First-principles data

formula, symmetry, case, observed, functional, result
AlCa₂Si, "Amm2, no. 38", -, -, r2SCAN meta-GGA, cell volume per atom 26 A^3/atom
AlAs₃Ga₄N₂, "R3m, no. 160", -, -, DFT (PBEsol), cell volume per atom 18 A^3/atom
fergusonite lanthanum orthoniobate, -, +0.8% uniaxial deformation along [001], unstrained LaNbO4 (C2/c): volume = 13.85 Å³/atom (diffraction), r2SCAN meta-GGA, cell volume per atom 14 A^3/atom
KCo2As2, I4/mmm, -, -, PET-OMat-S (machine-learned potential), ΔE_f -0.4 eV atom⁻¹
AsCuS, "Pmn2₁, no. 31", lattice parameters set to NiAsS values, -, BEEF-vdW, DOS near E_F (about ±0.2 eV) 0.366 states/eV per atom
Mn₂S₆Ti, "P-3m1, no. 164", -, -, HSE06 hybrid DFT, computed E_gap 0.4 eV
ordered Mg₀.₅Cd₀.₅Se, "P-4m2, no. 115", -, -, DFT-LDA, excess enthalpy over a mechanical mixture of F-43m MgSe and F-43m CdSe 1.734 meV per atom
NaO₂Sc, "R-3m, no. 166", at a pressure of 12 GPa, -, r2SCAN meta-GGA, DOS near E_F (about ±0.2 eV) 0.702 states/eV per atom; Fermi-surface average of v_F 1.917 10⁵ m/s